Simulation summary

[DFT-LDA] Sn (space group P63/mmc): average volume per atom = 32.9 Å^3/atom [expt.: Sn (I41/amd): volume 27.06 Å³/atom (298 K, diffraction)]